* orthorhombic TiNbCo5Al (Pmm2): DFT (LDA) density of states within about 0.2 eV of the Fermi energy 0.782 states/eV per atom
* tetragonal Zr3Ni4 (I4/mmm): AM05 density of states within about 0.2 eV of the Fermi energy 0.873 states/eV per atom
* TaNbIr6 (P-6m2), +4.5% biaxial strain in the (0001) plane: TM density of states within about 0.2 eV of the Fermi energy 0.444 states/eV per atom, E(ε) − E(0) 117.8 meV/atom, mean in-plane stress (negative in compression) 25.49 GPa
* orthorhombic MnCu5 (Amm2): DFT-HSE06 (remark: not the ground state) density of states within about 0.2 eV of the Fermi energy 0.238 states/eV per atom, spin polarisation in the vicinity of the Fermi level -6.21 %, maximum local spin moment 4.189 μ_B
* Ti2TaVN2 (P4mm), -1.5% biaxial strain in the (100) plane: DFT-r2SCAN density of states within about 0.2 eV of the Fermi energy 0.439 states/eV per atom, E(ε) − E(0) 7.075 meV/atom, mean in-plane stress (negative in compression) -6.466 GPa
* tetragonal V5W2Cr (I4/mmm), under 6 GPa pressure: DFT-r2SCAN density of states within about 0.2 eV of the Fermi energy 1.060 states/eV per atom
* NbNi5 (F-43m), at 6 GPa: SCAN density of states within about 0.2 eV of the Fermi energy 0.681 states/eV per atom
* tetragonal Sr2NiPt3Si4 (P-4m2): DFT-r2SCAN density of states within about 0.2 eV of the Fermi energy 0.463 states/eV per atom, Voigt–Reuss–Hill shear modulus 44.32 GPa, Hill-averaged Young's modulus 118.2 GPa, elastic stiffness constant C11 182.8 GPa, elastic stiffness constant C12 73.18 GPa, elastic stiffness constant C13 97.22 GPa
* rhombohedral AgCu2Sn4 (R-3m): DFT-HSE06 density of states within about 0.2 eV of the Fermi energy 0.333 states/eV per atom
* tetragonal ordered BaSn0.5Ge0.5O3 (P4/mmm), same cell size and shape as Ba2SnPbO6: SOGGA density of states within about 0.2 eV of the Fermi energy 0.294 states/eV per atom
* SnSiC2 (R3m): r2SCAN+rVV10 density of states within about 0.2 eV of the Fermi energy 0.072 states/eV per atom
* tetragonal MnFe2Cd (P4/mmm): DFT-r2SCAN density of states within about 0.2 eV of the Fermi energy 0.743 states/eV per atom, mean carrier speed at the Fermi energy 3.243 10⁵ m/s, spin polarisation in the vicinity of the Fermi level -54.85 %, Voigt–Reuss–Hill shear modulus 47.68 GPa, Hill-averaged Young's modulus 123.0 GPa, elastic stiffness constant C11 128.8 GPa
* Heusler TiPd2Al (Fm-3m): HSEsol density of states within about 0.2 eV of the Fermi energy 0.646 states/eV per atom, mean carrier speed at the Fermi energy 3.983 10⁵ m/s
* WMnFeAl (F-43m): OFR2 density of states within about 0.2 eV of the Fermi energy 0.183 states/eV per atom, mean carrier speed at the Fermi energy 2.218 10⁵ m/s
* tetragonal MgAu5P (P4/mmm): DFT-HSE06 density of states within about 0.2 eV of the Fermi energy 0.278 states/eV per atom
* NbC (P-6m2), +1.6% uniaxial strain along [0001], other dimensions held: BEEF-vdW density of states within about 0.2 eV of the Fermi energy 0.863 states/eV per atom, mean carrier speed at the Fermi energy 3.503 10⁵ m/s, E(ε) − E(0) 5.845 meV/atom, uniaxial stress (tension positive) 10.19 GPa
* orthorhombic Y4PtGa3 (Imm2), under 0.5 GPa pressure: mBEEF density of states within about 0.2 eV of the Fermi energy 0.644 states/eV per atom
* MgMoN2 (R-3m), on the lattice of MgTiN2: r2SCAN+D3(BJ) density of states within about 0.2 eV of the Fermi energy 0.311 states/eV per atom, mean carrier speed at the Fermi energy 4.102 10⁵ m/s
* tetragonal Rh3P2 (P-4m2): HSEsol+SOC density of states within about 0.2 eV of the Fermi energy 0.346 states/eV per atom
* monoclinic FePtNi4 (C2/m): DFT-PBEsol density of states within about 0.2 eV of the Fermi energy 0.842 states/eV per atom, spin polarisation in the vicinity of the Fermi level -56.19 %, maximum local spin moment 2.818 μ_B
* MgYAg2 (P63/mmc): DFT-r2SCAN density of states within about 0.2 eV of the Fermi energy 0.690 states/eV per atom
* Ti5Ta4Co (P4/mmm): DFT-r2SCAN (remark: doubtful: it relaxed to a cell whose proportions differ from the given one's by over 8%) density of states within about 0.2 eV of the Fermi energy 1.222 states/eV per atom
* cubic Mn3Ge (Pm-3n): LDA (VWN) density of states within about 0.2 eV of the Fermi energy 1.568 states/eV per atom, spin polarisation in the vicinity of the Fermi level 34.00 %, maximum local spin moment 0.500 μ_B; vs measured: Mn3Ge (P63/mmc): ordered moment = 2.5 μB (for Mn, roughly, at 100 K, by neutron diffraction, on a powder)
* H-phase Ti2AlN, (11-20) biaxial strain, ε = +0.75%: DFT-PBEsol density of states within about 0.2 eV of the Fermi energy 0.469 states/eV per atom, E(ε) − E(0) 1.392 meV/atom, mean in-plane stress (negative in compression) 2.680 GPa
* PbGe9 (I-4m2), +1% biaxial strain in the (100) plane, other dimensions held: optPBE-vdW density of states within about 0.2 eV of the Fermi energy 0.096 states/eV per atom
* Sr2Pt4SnGeSi2 (P-4m2): DFT-r2SCAN density of states within about 0.2 eV of the Fermi energy 0.400 states/eV per atom
* K2TaBr6 (Fm-3m): LAK density of states within about 0.2 eV of the Fermi energy 0.980 states/eV per atom
* tetragonal AuInSn4 (I-4m2): BEEF-vdW density of states within about 0.2 eV of the Fermi energy 0.602 states/eV per atom
* rhombohedral MgCrF6 (R-3): PBEsol+SOC density of states within about 0.2 eV of the Fermi energy 0.864 states/eV per atom, maximum local spin moment 1.905 μ_B, maximum absolute m_orb over all atomic sites 0.107 μ_B
* orthorhombic ordered In0.5Ga0.5As0.5Sb0.5 (Pmmn): DFT-HSE06 (remark: doubtful) density of states within about 0.2 eV of the Fermi energy 0.286 states/eV per atom
* hexagonal Cu6AlSn (P-6m2), same cell size and shape as Cu6InSn: GAM density of states within about 0.2 eV of the Fermi energy 0.335 states/eV per atom
* orthorhombic YZn2Al (Cmcm): DFT (LDA) density of states within about 0.2 eV of the Fermi energy 0.324 states/eV per atom